Calculated properties

Within HSE03, a sheet of V3CrSe8 (R-3m) (2 layers) (remark: doubtful: the cells may be in different spin or electronic states, so their differences needn't come from the stated change) is found to have a density of states within about 0.2 eV of the Fermi energy of 0.197 states/eV per atom, an electron spin polarization in an energy window around EF of 46.70 % and a maximum local spin moment of 2.934 μ_B.
the orthorhombic Ag2GeTe3 (010) surface (Cmc2_1, no. 36) (3.8 Å film) was studied in r²SCAN+D3(BJ)-ATM, where its ionisation energy equals 5.17 eV.
Within DFT (PBEsol), the (100) surface of In8Al (I4/mmm) (10.1 Å film) is found to have a surface energy of 0.49 J m-2.
Ni_Co in tetragonal cobalt silicide (CoSi4) (I4/mmm, no. 139) (1 in 5) was studied in DFT (r2SCAN), where its lattice parameter a equals 3.727 Å, its unit cell dimension c equals 10.09 Å, its average bond length at the dopant site (8 nearest neighbors) equals 2.314 Å and its volumetric strain based on volume per atom equals 0.563 %.
Within hybrid DFT (HSE06), the (010) surface of CsKPt2O4 (Amm2) (12.7 Å film) (remark: doubtful: it includes the strain energy of another functional's geometry) is found to have a surface energy of 0.13 J m-2.
Within RS-DDH, Bi_V in palmierite-type strontium orthovanadate (1 in 4) is found to have a theoretical largest spacing between adjacent energy levels near the Fermi level of 4.496 eV and a theoretical E_LUMO − E_HOMO of 4.496 eV. In the lab, undoped Sr3V2O8 (rhombohedral, R-3m) shows an optical gap of 3.85 eV (fundamental absorption boundary, optical absorption).
MgZnCo4S8 (F-43m) was studied in hybrid DFT (HSE06), where its theoretical largest spacing between adjacent energy levels near the Fermi level equals 1.835 eV and its theoretical E_LUMO − E_HOMO equals 1.835 eV.
Bi_Zn in monoclinic ZnBF5 (C2/c, no. 15) (1 in 4) was studied in DFT (r2SCAN) (remark: doubtful: two programs disagree under PBEsol), where its maximum local spin moment equals 0.220 μ_B.
Within hybrid DFT (HSE06), the orthorhombic Ga2GeO5 (001) surface (Cmcm, no. 63) (14.4 Å film) is found to have a theoretical Eg (direct) of 4.278 eV.
Within rVV10, a free-standing 2D crystal of monoclinic NpSeO5 (P2_1/m, no. 11) (2 layers) (remark: doubtful) is found to have a cleavage energy Ecl of 0.49 J m-2.
rhombohedral zirconium tungsten titanium carbide (Zr2WTi2C5) (R3m, no. 160) was studied in hybrid DFT (HSE06), where its density of states within about 0.4 eV of the Fermi energy equals 0.181 states/eV per atom.
The (11-20) surface of KZrTe2 (R3m) (4.1 Å film) was studied in DFT (r2SCAN) (remark: doubtful: the cell's symmetry or starting geometry may have kept it from a lower structure), where its surface energy equals 0.30 J m-2.
Li_Zn in tetragonal mercury zinc sulfide (HgZnS2) (I-42d, no. 122) (1 in 8) was studied in DFT (PBEsol), where its energy of substitution equals 0.28 eV.
The (101) surface of ScMo2Al4 (I4/mmm) (12.3 Å film) was studied in DFT (PBEsol), where its electron work function equals 4.58 eV.
The (11-20) surface of CsPbTlBr6 (P312) (15.1 Å film) was studied in vdW-DF2, where its theoretical bandgap energy equals 1.35 eV.
hexagonal AlB2 (aluminum diboride) (P6/mmm, no. 191) was studied in HISS, where its theoretical bandgap energy equals 0.00 eV.
V_P^× (site 4 of 4) in monoclinic Ga5Al2P4Sb3 (Cm, no. 8) (42-atom cell, from the pure elements) was studied in PET-OMat-S (machine-learned potential), where its E_form equals 2.69 eV.
Rb_Ba in trigonal Na3Ba3SbBi2 (P31m, no. 157) (1 in 9) was studied in r²SCAN+rVV10, where its energy of substitution equals 1.89 eV.
Mn_Si in C40 molybdenum disilicide (1 in 18) was studied in WC (remark: doubtful: the moment doesn't fit the electron count, so bands are partly filled on this k-mesh), where its M_tot per cell equals 3.646 μ_B and its maximum local spin moment equals 3.054 μ_B.
Within DFT (r2SCAN), a (110) slab of tetragonal hafnium aluminum carbide (HfAlC2) (P4/mmm, no. 123) (6.8 Å film) is found to have a density of states within about 0.2 eV of the Fermi energy of 0.606 states/eV per atom.
Within DFT (PBEsol), Sc4Co3RuC8 (I-42m) is found to have an E_form of -0.34 eV/atom.
monoclinic SnSTe (P2_1/m, no. 11) was studied in hybrid DFT (HSE06), where its density of states within about 0.4 eV of the Fermi energy equals 0.185 states/eV per atom.
The (11-20) surface of Zn5Se3Te2 (R3m) (8.2 Å film) was studied in vdW-DF, where its ionisation energy equals 5.48 eV.
A (10-10) slab of hexagonal lanthanum chromium aluminum germanide (La3CrAl3Ge2) (P-62m, no. 189) (18.6 Å film) was studied in r²SCAN+rVV10, where its electron work function equals 2.68 eV.
Pb_Al in tetragonal intermetallic PtAuAl4 (P4/mmm, no. 123) (1 in 16) was studied in AM05, where its density of states within about 0.4 eV of the Fermi energy equals 0.353 states/eV per atom.
Within DFT (PBEsol), the (010) surface of GeS2 (Fdd2) (9.4 Å film) is found to have an ionisation energy of 6.25 eV.
Within r²SCAN+rVV10, the (101) surface of Sr8Ca (I4/mmm) (10.6 Å film) is found to have a surface energy of 0.50 J m-2.
A neutral Bi vacancy in Hf6SiBi2 (P31m) (27-atom cell) was studied in DFT (PBEsol), where its density of states within about 0.4 eV of the Fermi energy equals 0.621 states/eV per atom.
Within BEEF-vdW, VSn2S6 (R-3) is found to have a density of states within about 0.2 eV of the Fermi energy of 0.377 states/eV per atom.
the rhombohedral intermetallic Sc4Ru2PdGa (11-20) surface (R-3m, no. 166) (6.8 Å film) was studied in DFT (r2SCAN), where its mean nearest-neighbor separation equals 2.707 Å, its slab thickness between the outermost nuclei equals 4.738 Å and its closest atom–atom distance equals 2.584 Å.
Within r²SCAN+SOC, vanadium replacing titanium in hexagonal intermetallic TiIr3 (P6_3/mmc, no. 194) (1 in 6) is found to have an energy of substitution of 0.70 eV.
Y_V (5-fold site) in triclinic V2O5 (vanadium(V) oxide) (P-1, no. 2) (1 in 8) was studied in TPSSh (remark: doubtful: a hybrid seldom loses a moment, so this one has probably kept a false state from its start), where its theoretical largest spacing between adjacent energy levels near the Fermi level equals 1.180 eV, its theoretical E_LUMO − E_HOMO equals 1.180 eV, its M_tot per cell equals 0.000 μ_B and its maximum local spin moment equals 0.057 μ_B. In experiments on undoped V2O5 (orthorhombic alpha-V2O5, Pmmn), the optical gap is 2.47 eV (powder, UV-Vis absorption).